MoWCo4Ni2 [Cmmm], +2.4% biaxial strain in the (010) plane, other dimensions held by r2SCAN+rVV10 -> DOS within ~0.2 eV of E$_{F}$ 1.139 states/eV per atom, elastic strain energy 24.26 meV/atom, avg. in-plane stress (+ = tension) 13.45 GPa
MgCu$_{5}$ [P$\bar{6}$2m] by SCAN -> DOS within ~0.2 eV of E$_{F}$ 0.286 states/eV per atom
Rb$_{2}$LiCrI$_{6}$ [P$\bar{3}$m1], -0.75% biaxial strain in the (0001) plane by DFT-PBEsol -> strain along the (0001) plane normal 0.185 %
orthorhombic calcium zirconium oxide [Pnma], at 4 GPa by DD-r2SCANH -> calculated smallest valence-to-conduction band gap at the same k-point 6.541 eV
Ta$_{4}$W$_{2}$Mo$_{3}$ [P$\bar{3}$m1] by PBEsol+DMFT -> largest lasting magnetic moment of any d shell in the paramagnetic regime 0.032 μB, max. d-shell μ$_{inst}$ 1.740 μB, quasiparticle mass renormalization 1.032
SrV3O8 [P21/m] by PBEsol+DMFT -> largest lasting magnetic moment of any d shell in the paramagnetic regime 0.915 μB, max. d-shell μ$_{inst}$ 1.593 μB
TiTaW$_{3}$ [Fmm2] by DFT-PBEsol -> cell volume per atom 16.0 Å^3/atom
Y$_{3}$Co$_{3}$Sn [Cmcm] by DFT-HSE06 (remark: doubtful: the cell isn't fully relaxed) -> calculated bandgap energy 0.00 eV
Zr$_{6}$CBi [R$\bar{3}$] by DFT-r2SCAN -> crystal density 7.445 g cm⁻³, mean nearest-neighbour distance 2.381 Å, a 8.791 Å, c-axis length 7.682 Å, mean distance between the bismuth site and the 12 closest atoms 3.237 Å
sulphur (S) [Cmcm], at 1.5 GPa by rev-vdW-DF2 -> hole conductivity effective mass (directional harmonic mean) 0.456 m₀
TaMo$_{2}$S$_{3}$Se$_{3}$ [Cm], +1.5% biaxial strain in the (001) plane by r2SCAN+D3(BJ) -> cell volume per atom 20.1 Å^3/atom
Co$_{3}$Ru$_{2}$ [P4/mmm] by MACE-MPA-0 (machine-learned potential) -> cell volume per atom 12.1 Å^3/atom
titania (TiO$_{2}$) [P6$_{3}$/mmc], at 2 GPa by r2SCANh -> calculated bandgap energy 4.74 eV; vs expt.: TiO2 (anatase, I41/amd) at ambient pressure: band gap = 3.2 eV
Ni4S [P-421c] by SevenNet-l3i5 (machine-learned potential) -> cell volume per atom 11.2 Å^3/atom
cubic Cs2WBr6 [Fm-3m, cubic] by MACE-MPA-0 (machine-learned potential) -> compression modulus 7 GPa
La$_{3}$Li$_{3}$Bi$_{4}$ [I$\bar{4}$3d] by DFT-PBEsol -> hole conductivity effective mass (directional harmonic mean) 0.426 m₀
Ge6Se5Te [C2/m], -1% uniaxial strain along [010] by DFT-r2SCAN -> elastic strain energy 0.497 meV/atom, σ (uniaxial, tension positive) -0.723 GPa
Hf3TiSe8 [R-3m], at 6 GPa by r2SCAN+D3(BJ) -> volume change -11.55 %
full-Heusler MnNi$_{2}$Sb, +1% uniaxial strain along [001] by DFT-PBEsol -> crystal density 9.182 g cm⁻³, mean nearest-neighbour distance 2.585 Å, minimum first-shell coordination distance d$_{min}$ of Sb 2.585 Å, maximum first-shell bond length around antimony 2.585 Å, mean transverse normal strain -0.515 %
Ba$_{4}$AsTe$_{2}$I [I4/mmm] by PET-MAD-S 1.6 (machine-learned potential) (remark: without LO-TO splitting) -> highest optical phonon frequency at Γ 156 cm⁻¹
tetragonal Pb4SSeTe2 [P4mm, tetragonal] by DFT (LDA) (remark: doubtful: it includes the strain energy of another functional's geometry) -> relative energy vs. P4/mmm ordering -21.08 meV/atom
HfZr$_{2}$VSe$_{8}$ [P2/m] by rev-vdW-DF2 -> cell volume per atom 23.7 Å^3/atom
C$_{7}$H$_{4}$I$_{2}$O [P2$_{1}$] by HISS -> calculated smallest valence-to-conduction band gap at the same k-point 3.560 eV
zinc thioaluminate (ZnAl$_{2}$S$_{4}$) [P$\bar{3}$m1] by vdW-DF (remark: doubtful: it includes the strain energy of another functional's geometry) -> heat of formation -1.10 eV atom⁻¹
Cd3Be2S5 [Imm2] by DFT (LDA) -> calculated bandgap energy 1.60 eV
ZnBr$_{3}$ [C2] by TASK (remark: doubtful) -> m$_{e}$* 7.06 m₀
LiMgAsO$_{4}$ [I$\bar{4}$] by RPA@r2SCAN (remark: doubtful: it includes the strain energy of another functional's geometry) -> heat of formation -2.20 eV atom⁻¹
TiV2Mo [Immm], on the lattice of TiV2Cr by DFT-HSE06 -> calculated bandgap energy 0.00 eV
MnCo$_{2}$Ge [Fm$\bar{3}$m], +2% biaxial strain in the (111) plane, other dimensions held by DFT (LDA) -> DOS within ~0.2 eV of E$_{F}$ 0.347 states/eV per atom, mean Fermi speed 4.822 10⁵ m/s, spin polarisation near the Fermi level 86.31 %, highest spin magnetic moment among all atomic sites 3.288 μB; vs expt.: unstrained MnCo2Ge (Fm-3m): ordered moment = 3.25 μB (for Mn, XMCD)
Al$_{6}$As$_{3}$Sb$_{2}$Bi [C2/m] by DFT-r2SCAN -> DOS within ~0.4 eV of E$_{F}$ 0.363 states/eV per atom
Pd$_{2}$NiSn [P4/mmm] by HSEsol -> C33 270.4 GPa, C44 82.34 GPa, Poisson's ratio ν$_{H}$ in the Hill approximation 0.326, longitudinal sound speed in the polycrystalline material 5.057 km s⁻¹, polycrystalline transverse sound velocity 2.568 km s⁻¹, Debye temperature Θ$_{D}$ from the average sound velocity 351.8 K
BaEu$_{4}$Y$_{4}$ [I4/mmm] by PET-OMat-S (machine-learned potential) -> lowest zone-center optical phonon frequency (negative if imaginary) 56.37 cm⁻¹